{"formula": "Fe3Co10Pt", "sg": "No. 156", "xc": "EAM (force field)", "C44 [GPa]": 56.13}
{"formula": "Mn6IrPtN2", "sg": "No. 123", "xc": "PET-OMat-S (machine-learned potential)", "C44 [GPa]": 62.57, "Poisson's ratio (Voigt–Reuss–Hill average)": 0.229, "longitudinal acoustic velocity (polycrystalline average) [km s⁻¹]": 4.005, "aggregate shear-wave velocity V_S [km s⁻¹]": 2.374, "Θ_D (elastic) [K]": 344.1}
{"formula": "CoAgCu3", "sg": "I4mm", "xc": "EAM (force field)", "C44 [GPa]": 56.18, "Poisson's ratio (Voigt–Reuss–Hill average)": 0.362, "longitudinal acoustic velocity (polycrystalline average) [km s⁻¹]": 4.230, "aggregate shear-wave velocity V_S [km s⁻¹]": 1.967, "Θ_D (elastic) [K]": 279.8}
{"formula": "ordered Mg0.5Zn0.5Cu3", "sg": "No. 123", "xc": "PET-OMAD-S (machine-learned potential)", "C44 [GPa]": 79.45, "Poisson's ratio (Voigt–Reuss–Hill average)": 0.315, "longitudinal acoustic velocity (polycrystalline average) [km s⁻¹]": 4.813, "aggregate shear-wave velocity V_S [km s⁻¹]": 2.499, "Θ_D (elastic) [K]": 361.2}
{"formula": "ZnTiO3", "sg": "No. 167", "xc": "SevenNet-0 (machine-learned potential)", "C44 [GPa]": 79.56, "Poisson's ratio (Voigt–Reuss–Hill average)": 0.317, "longitudinal acoustic velocity (polycrystalline average) [km s⁻¹]": 7.866, "aggregate shear-wave velocity V_S [km s⁻¹]": 4.075, "Θ_D (elastic) [K]": 618.4}
{"formula": "Cd2AsBr", "sg": "No. 156", "case": "at the lattice parameters of Cd2AsI", "xc": "PET-OMAD-S+D3(BJ) (machine-learned potential)", "C44 [GPa]": 3.77, "Poisson's ratio (Voigt–Reuss–Hill average)": 0.316, "longitudinal acoustic velocity (polycrystalline average) [km s⁻¹]": 2.434, "aggregate shear-wave velocity V_S [km s⁻¹]": 1.262, "Θ_D (elastic) [K]": 133.7}
{"formula": "LiBiO3", "sg": "No. 148", "xc": "PBE", "C44 [GPa]": 1.16, "shear modulus (VRH average) [GPa]": 21.72, "Young's modulus E in the Hill approximation [GPa]": 57.79, "Poisson's ratio (Voigt–Reuss–Hill average)": 0.331, "longitudinal acoustic velocity (polycrystalline average) [km s⁻¹]": 3.611, "aggregate shear-wave velocity V_S [km s⁻¹]": 1.816}
{"formula": "Sn2Zn2Se3Te", "sg": "No. 123", "xc": "PET-OMAD-S (machine-learned potential)", "C44 [GPa]": 17.60, "Poisson's ratio (Voigt–Reuss–Hill average)": 0.311, "longitudinal acoustic velocity (polycrystalline average) [km s⁻¹]": 3.813, "aggregate shear-wave velocity V_S [km s⁻¹]": 1.996, "Θ_D (elastic) [K]": 232.2}
{"formula": "PbCrO3", "sg": "No. 221", "xc": "PBEsol+U", "remark": "not the ground state", "C44 [GPa]": 93.91, "largest single-site spin moment (m_max) [μB]": 2.489, "Poisson's ratio (Voigt–Reuss–Hill average)": 0.359, "experiment": "ordered moment 1.9 μB (for Cr, 4.2 K)"}
{"formula": "Na2Zn", "sg": "No. 140", "xc": "MACE-MPA-0 (machine-learned potential)", "remark": "doubtful: it relaxed to a cell whose proportions differ from the given one's by over 8%", "C44 [GPa]": 8.40, "Poisson's ratio (Voigt–Reuss–Hill average)": 0.276, "longitudinal acoustic velocity (polycrystalline average) [km s⁻¹]": 3.234, "aggregate shear-wave velocity V_S [km s⁻¹]": 1.798, "Θ_D (elastic) [K]": 198.3}
{"formula": "ordered AlAs0.25Sb0.75", "sg": "No. 115", "xc": "PET-MAD-S 1.6 (machine-learned potential)", "C44 [GPa]": 41.11}
{"formula": "rock-salt ZrN", "sg": "Fm-3m", "xc": "PBEsol", "C44 [GPa]": 124.7, "Poisson's ratio (Voigt–Reuss–Hill average)": 0.249, "longitudinal acoustic velocity (polycrystalline average) [km s⁻¹]": 8.103, "aggregate shear-wave velocity V_S [km s⁻¹]": 4.683, "Θ_D (elastic) [K]": 680.0, "experiment": "C44 138 GPa (295 K, neutron scattering), Poisson's ratio 0.22 (sound velocity), Debye temperature 515 K (calorimetric, heat capacity)"}
{"formula": "NaLaZr2O6", "sg": "No. 123", "xc": "SevenNet-0 (machine-learned potential)", "C44 [GPa]": 52.08, "Poisson's ratio (Voigt–Reuss–Hill average)": 0.312, "longitudinal acoustic velocity (polycrystalline average) [km s⁻¹]": 7.082, "aggregate shear-wave velocity V_S [km s⁻¹]": 3.702, "Θ_D (elastic) [K]": 506.8}
{"formula": "CuAu-ordered InGaP2", "sg": "P-4m2", "xc": "PET-OMat-S (machine-learned potential)", "C44 [GPa]": 48.41, "Poisson's ratio (Voigt–Reuss–Hill average)": 0.266, "empirically estimated Vickers hardness [GPa]": 5.631, "longitudinal acoustic velocity (polycrystalline average) [km s⁻¹]": 5.186, "aggregate shear-wave velocity V_S [km s⁻¹]": 2.930, "Θ_D (elastic) [K]": 338.4}
{"formula": "α-quartz SiO2", "xc": "PBEsol", "remark": "doubtful: the cell is unstable against strain in DFT", "C44 [GPa]": 52.50, "experiment": "C44 58.2 GPa (α-quartz, single crystal, constant electric field)"}
{"formula": "MgCdSSe", "sg": "No. 160", "xc": "PET-OMAD-S (machine-learned potential)", "C44 [GPa]": 36.61}
{"formula": "NiCuIn4", "sg": "No. 97", "xc": "PET-OMat-S (machine-learned potential)", "C44 [GPa]": 12.10, "Poisson's ratio (Voigt–Reuss–Hill average)": 0.403, "longitudinal acoustic velocity (polycrystalline average) [km s⁻¹]": 3.291, "aggregate shear-wave velocity V_S [km s⁻¹]": 1.330, "Θ_D (elastic) [K]": 167.1}
{"formula": "NbGe2", "sg": "No. 139", "xc": "SevenNet-l3i5 (machine-learned potential)", "C44 [GPa]": 75.87}
{"formula": "CdZnO2", "sg": "P-4m2", "xc": "MACE-MPA-0 (machine-learned potential)", "C44 [GPa]": 38.17, "Poisson's ratio (Voigt–Reuss–Hill average)": 0.387, "longitudinal acoustic velocity (polycrystalline average) [km s⁻¹]": 4.907, "aggregate shear-wave velocity V_S [km s⁻¹]": 2.110, "Θ_D (elastic) [K]": 290.9}
{"formula": "ThSbTe", "sg": "P4/nmm", "xc": "SevenNet-0 (machine-learned potential)", "C44 [GPa]": 23.20, "Poisson's ratio (Voigt–Reuss–Hill average)": 0.356, "longitudinal acoustic velocity (polycrystalline average) [km s⁻¹]": 3.212, "aggregate shear-wave velocity V_S [km s⁻¹]": 1.520, "Θ_D (elastic) [K]": 163.6}
{"formula": "Sc2MgO4", "sg": "R3m", "xc": "rigid-ion Morse (force field)", "C44 [GPa]": 64.96, "Poisson's ratio (Voigt–Reuss–Hill average)": 0.355, "longitudinal acoustic velocity (polycrystalline average) [km s⁻¹]": 8.278, "aggregate shear-wave velocity V_S [km s⁻¹]": 3.930, "Θ_D (elastic) [K]": 566.7}
{"formula": "SnHfGe2", "sg": "No. 160", "xc": "PET-OMat-S (machine-learned potential)", "C44 [GPa]": 5.55}
{"formula": "MgHgSeTe", "sg": "No. 156", "xc": "PBEsol", "C44 [GPa]": 10.16, "Poisson's ratio (Voigt–Reuss–Hill average)": 0.371, "longitudinal acoustic velocity (polycrystalline average) [km s⁻¹]": 3.187, "aggregate shear-wave velocity V_S [km s⁻¹]": 1.441, "Θ_D (elastic) [K]": 154.1}
{"formula": "In2NP", "sg": "P-4m2", "xc": "PBEsol", "C44 [GPa]": 43.88, "Poisson's ratio (Voigt–Reuss–Hill average)": 0.329, "empirically estimated Vickers hardness [GPa]": 5.337, "longitudinal acoustic velocity (polycrystalline average) [km s⁻¹]": 4.930, "aggregate shear-wave velocity V_S [km s⁻¹]": 2.491, "Θ_D (elastic) [K]": 306.2}
{"formula": "LaNiLi", "sg": "No. 189", "xc": "PET-OMat-S (machine-learned potential)", "C44 [GPa]": 22.22, "Poisson's ratio (Voigt–Reuss–Hill average)": 0.321, "longitudinal acoustic velocity (polycrystalline average) [km s⁻¹]": 3.525, "aggregate shear-wave velocity V_S [km s⁻¹]": 1.812, "Θ_D (elastic) [K]": 221.0}
{"formula": "Sr2Cu5Cd5", "sg": "No. 187", "xc": "SevenNet-l3i5 (machine-learned potential)", "C44 [GPa]": 18.64}
{"formula": "face-centered cubic Al", "xc": "PBEsol", "C44 [GPa]": 38.56, "Poisson's ratio (Voigt–Reuss–Hill average)": 0.317, "longitudinal acoustic velocity (polycrystalline average) [km s⁻¹]": 6.819, "aggregate shear-wave velocity V_S [km s⁻¹]": 3.527, "Θ_D (elastic) [K]": 464.9, "experiment": "C44 28 GPa (single crystal, 300 K), Poisson's ratio 0.33 (>99.5% pure), longitudinal speed of sound 6.42 km/s (polycrystal, 295 K), transverse speed of sound 3.111 km/s (298 K, quasi-isotropic), Debye temperature 395 K (from electrical resistivity)"}
{"formula": "Be3CdS3Se", "sg": "No. 160", "xc": "PET-OMat-S (machine-learned potential)", "C44 [GPa]": 33.23, "Poisson's ratio (Voigt–Reuss–Hill average)": 0.263, "longitudinal acoustic velocity (polycrystalline average) [km s⁻¹]": 5.764, "aggregate shear-wave velocity V_S [km s⁻¹]": 3.267, "Θ_D (elastic) [K]": 416.0}
{"formula": "HgCd3S2Se2", "sg": "No. 156", "xc": "PBEsol", "C44 [GPa]": 13.16, "Poisson's ratio (Voigt–Reuss–Hill average)": 0.371, "longitudinal acoustic velocity (polycrystalline average) [km s⁻¹]": 3.614, "aggregate shear-wave velocity V_S [km s⁻¹]": 1.637, "Θ_D (elastic) [K]": 183.9}
{"formula": "Cs2CdSnCl6", "sg": "P4/mmm", "xc": "PET-OMAD-S (machine-learned potential)", "C44 [GPa]": 8.34}
{"formula": "ordered Mg0.5Zn0.5Se", "sg": "No. 160", "xc": "PET-MAD-S 1.6 (machine-learned potential)", "C44 [GPa]": 18.74}
{"formula": "ordered CdSe0.5Te0.5", "sg": "No. 115", "xc": "Stillinger-Weber (force field)", "C44 [GPa]": 28.75}